DFT results

Calculations on Ti2PtPdSi2 [Pmn21] (biaxially strained by +1% in the (100) plane) with DFT-r2SCAN yield a lattice parameter along the a axis of 3.749 Å, a unit-cell parameter b of 6.407 Å, a lattice parameter c of 7.440 Å, a crystallographic density D_x of 8.426 g cm⁻³, a nearest-neighbor distance averaged over all atoms of 2.489 Å and a shortest Si–X distance (X in the first shell) of 2.410 Å.
With rev-vdW-DF2, we obtain for B20 cobalt monosilicide a volume of 10.8 Å3/atom.
Measurements on NbN (hexagonal epsilon-NbN, P63/mmc) find a Debye temperature of 738 K (ceramic, 300 K, from elastic constants, ultrasonic interferometry). With DFT-PBEsol, we obtain for δ′-niobium mononitride [P63/mmc] a Debye temperature (elastic) of 720.7 K.
With PET-OMat-S (machine-learned potential), we obtain for L12 Pd3Fe (+2.4% (001) biaxial strain, out-of-plane dimension fixed) a strain energy per atom of 17.54 meV per atom and an average in-plane normal stress (+ tensile, − compressive) of 7.529 GPa.
With DFT-PBE, we obtain for BaSrHf2O6 [P4/mmm] (+2% uniaxial strain along [110], other dimensions held) (remark: doubtful: the cells may differ in a second way, such as a distortion that only some of them made, so their differences needn't come from the stated change) an average electron effective mass of 0.51 m_0.
With PBE+D3(BJ), we obtain for FePSe3 [R-3] (biaxially strained by -3.6% in the (0001) plane) (remark: doubtful) a relative change in the (0001) interplanar spacing of 6.751 %.
With PET-OMAD-S (machine-learned potential), we obtain for rock-salt lanthanum monophosphide [Fm-3m] (biaxially strained by +3% in the (001) plane) a strain energy per atom of 22.13 meV per atom and an average in-plane normal stress (+ tensile, − compressive) of 4.219 GPa.
With MACE-MPA-0+D3(BJ) (machine-learned potential), we obtain for Al2NP [P3m1] (remark: without LO-TO splitting) a highest-frequency Γ mode without LO–TO splitting of 722 cm-1.
Calculations on Ba3SrTe4 [Pm-3m] (+2% uniaxial strain along [110]) with DFT-PBE yield a computed minimum vertical band gap of 1.532 eV.
With SevenNet-0+D3(BJ) (machine-learned potential), we obtain for β-Sn3N4 [P63/m] a volume of 17.0 Å3/atom.
With PBE+D3, we obtain for Cd5Zn3Te8 [Cm] a computed minimum vertical band gap of 0.861 eV.
Calculations on potassium trifluorostannate(II) (KSnF3) [Pm-3m] with SevenNet-l3i5 (machine-learned potential) yield a longitudinal sound speed in the polycrystalline material of 4.265 km/s, a polycrystalline transverse sound velocity of 2.096 km/s and a Debye temperature (elastic) of 254.5 K.
With DFT-HSE06, we obtain for a two-dimensional crystal of zirconium(IV) sulfide (ZrS2) (constrained to the TiS2 lattice) an E_vac − E_VBM of 6.27 eV.
Calculations on ordered Cd0.5Hg0.5S0.5Te0.5 [P3m1] (biaxially strained by -1.5% in the (0001) plane) with Stillinger-Weber (force field) yield a strain energy per atom of 3.683 meV per atom and an average in-plane normal stress (+ tensile, − compressive) of -1.350 GPa.
Calculations on In2AuBi [F-43m] with DFT-r2SCAN yield a crystallographic density D_x of 10.38 g cm⁻³, a nearest-neighbor distance averaged over all atoms of 3.208 Å, a lattice parameter along the a axis of 7.408 Å and an average distance from the In site to its 8 nearest neighbors of 3.208 Å.
Calculations on HfNbO4 [P-4m2] (-3.6% uniaxial deformation along [110]) with DFT-PBE yield an electronic density of states near the Fermi level (within about 0.2 eV) of 0.646 states/eV per atom, a strain energy per atom of 15.95 meV per atom and a uniaxial stress (+ tensile, − compressive) of -12.65 GPa.
With DFT-PBE, we obtain for Sc6InN7 [Immm] (-3% uniaxial strain along [010]) a volume of 11.6 Å3/atom.
Calculations on ordered Ta0.4Nb0.6C [R-3m] with DFT-r2SCAN yield a volume of 11.2 Å3/atom.
With GFN1-xTB (tight binding), we obtain for InB4P5 [Cm] a volume of 14.3 Å3/atom.
Calculations on Ca2ZrTiO6 [Pmm2] with PBEsol+U (remark: doubtful: it relaxed to a cell whose proportions differ from the given one's by over 8%) yield a hole effective mass m_h* harmonically averaged over directions of 1.587 m_0.
With DFT-PBEsol, we obtain for InNaO [P4/mmm] a formation energy per atom of -0.95 eV/atom.
Calculations on PbSiGe2 [P-4m2] with PET-OMat-S (machine-learned potential) yield a volume of 27.1 Å3/atom.
Calculations on GeSi2 [P-3m1] with DFT-PBEsol yield a volume of 20.9 Å3/atom.
Calculations on W4Ta [R-3m] with DFT-PBE yield a volume of 16.4 Å3/atom.